DFT results

[PBEsol] YGaF6 (Fm-3m) (remark: without LO-TO splitting): top zone-centre optical mode = 639 1/cm
[PBEsol] orthorhombic GaAl2P3 (Immm, orthorhombic) (remark: without LO-TO splitting): top zone-centre optical mode = 312 1/cm
[LDA] GaBr2I (C2/m) (remark: without LO-TO splitting): top zone-centre optical mode = 316 1/cm
[r2SCAN] orthorhombic VZn5 (Cmmm, orthorhombic) (remark: without LO-TO splitting): top zone-centre optical mode = 269 1/cm
[MACE-MPA-0 (machine-learned potential)] orthorhombic Pt2Al (Cmc2_1, orthorhombic) (remark: without LO-TO splitting): top zone-centre optical mode = 333 1/cm
[PBEsol] cubic Li3PSe4 (P-43m, cubic) (remark: without LO-TO splitting): top zone-centre optical mode = 462 1/cm
[r2SCAN] ScNbP2 (R-3m), on the lattice of ScZrP2 (remark: without LO-TO splitting): top zone-centre optical mode = 343 1/cm
[PBEsol] tetragonal CdGeBi2 (I-42d, tetragonal), same cell size and shape as CdPbBi2 (remark: without LO-TO splitting): top zone-centre optical mode = 153 1/cm
[r2SCAN] rhombohedral CdZn4S4Te (R3m, rhombohedral) (remark: without LO-TO splitting): top zone-centre optical mode = 339 1/cm
[r2SCAN] orthorhombic HfS2 (Pca2_1, orthorhombic) (remark: without LO-TO splitting): top zone-centre optical mode = 385 1/cm; vs expt.: HfS2 (P-3m1): highest zone-centre phonon 338 cm⁻¹ (Raman at room temperature)
[HSE06] Ba3SrTa2O9 (P-3m1), +2.4% biaxial strain in the (10-10) plane, other dimensions held (remark: without LO-TO splitting): top zone-centre optical mode = 824 1/cm
[PBEsol] cubic Ta6NiPt (Pm-3, cubic) (remark: without LO-TO splitting): top zone-centre optical mode = 264 1/cm